RPBE+U gives Sr2TiNbO6 (Fm-3m) (ε_[110] = +1.5%, uniaxial) a calculated band gap of 0.00 eV.

LDA predicts that copper zinc tin sulphide (P4mm) has a V/N of 18.8 Å3/atom. In experiments on Cu2ZnSnS4 (I-4), the volume is 20.02 Å³/atom (293 K, diffraction).

r²SCAN+D3(BJ)-ATM predicts that Bi2Te3-type indium sesquitelluride (R-3m) (remark: doubtful: it includes the strain energy of another functional's geometry) has a ΔHf of -0.36 eV per atom. As measured, In2Te3 (F-43m) has a formation enthalpy of -0.397 eV/atom (298 K).

GFN1-xTB (tight binding) gives ordered Ge0.7Si0.3 (R3m) a calculated minimum direct band gap of 0.611 eV.

PBEsol predicts that GaAl2PAs2 (P3m1) (pressurized to 4.5 GPa) has an ε(0) of 11.7.

PBEsol predicts that Ce2HfO6 (P-3m1) has a density of 8.364 g cm⁻³, an average nearest-neighbor distance ⟨dNN⟩ of 2.229 Å, a length of lattice vector a of 3.747 Å, a c lattice constant of 9.058 Å and a mean distance d_avg of the 2 nearest atoms from the Hf site of 2.113 Å.

PBEsol predicts that Ti2Nb2VN5 (I4mm) (under biaxial strain of +2% in the (100) plane, other dimensions fixed) (remark: doubtful) has an energy difference ΔE with respect to the unstrained lattice of 15.56 meV atom⁻¹.

PBE predicts that Lu2CoZrO6 (Fm-3m) (remark: doubtful) has an average nearest-neighbor distance ⟨dNN⟩ of 2.078 Å, a length of lattice vector a of 7.829 Å and a mean distance d_avg of the 12 nearest atoms from the Lu site of 2.769 Å.